Simulation summary

Task: estimate the optB88-vdW result for rhombohedral lithium metagallate (LiGaO2) (space group #166).
Answer: volume per atom 11 Å³ per atom
Measurements on LiGaO2 (Pna21) find a volume of 10.75 Å³/atom (diffraction).

Q: What does PBEsol give for tetragonal Sc4Sb2PSe (space group #123) (lattice parameters set to Sc4As2PSe values)?
A: The C33 is 313.0 GPa, the C44 is 33.29 GPa, the νH is 0.297, the aggregate compressional wave velocity VP is 6.078 km/s, the polycrystalline transverse sound velocity is 3.263 km/s and the θD from the mean sound velocity is 404.6 K.